Simulation summary

At the DFT (r2SCAN) level, CH [#164] shows a modulus of elasticity in shear of 62 GPa and a Young's modulus E of 144 GPa.
Measurements on Sb (Pm-3m) find a volume of 31.55 Å³/atom (diffraction). According to r2SCAN+D4, Sb [#166] has a volume of 32.5 Å³/atom.
According to r2SCAN+U, CuNiRu2O6 [#146] has a formation energy of -1.08 eV per atom.
At the DFT (r2SCAN) level, Fe5Pt [#164] shows a volume of 12.6 Å³/atom.
According to r2SCANh, LaMg2H7 [#92] has a mean reaction energy for full H2 release of 1.15 eV per molecule and a theoretical weight loss on complete H2 release of 3.63 %.
According to r2SCAN+U+rVV10, NiZrSnO6 [P42nm] has a formation energy of -2.01 eV per atom.
According to r2SCAN+rVV10, the (103) surface of V3Tc3MnRu [P4mm] has a surface energy of 3.38 J/m^2.
At the the RPA on the volume (on r2SCAN's orbitals) level, Fr2SbH [#107] shows a V_0 (RPA) of 48.35 Å³/atom.
At the DFT (r2SCAN) level, Co2Ni4B [I4/mmm] shows a theoretical density of 8.84 g/cm³, an E_compound − E_competing phases of 99 meV atom⁻¹, an atomization energy per atom of 4.94 eV per atom and a D(E_F) of 0.73 per eV per atom.
At the DFT (r2SCAN) level, the Na3Ni7Al6O24(100) surface [#38] shows an ionization potential (IP) of 4.80 eV.
At the DFT (r2SCAN) level, AlMoO3 [#148] shows a theoretical density of 5.83 g/cm³, an E_compound − E_competing phases of 54 meV atom⁻¹ and an atomization energy per atom of 6.10 eV per atom.
According to PBEsol+DMFT at 600 K, paramagnetic, CaNi3GeO8 [#166] (double counting: following, bands: pbesol, kelvin: 600) has an energy gap from paramagnetic DMFT of 0.0 eV, a m*/m_band (DMFT) of 2.11, a γ_DMFT per f.u. of 67.2 mJ/(mol K²), a largest long-time local moment (z component, paramagnetic DMFT) of 0.70 μ_B and a highest DMFT-calculated instantaneous local moment along the quantization axis of 1.33 μ_B.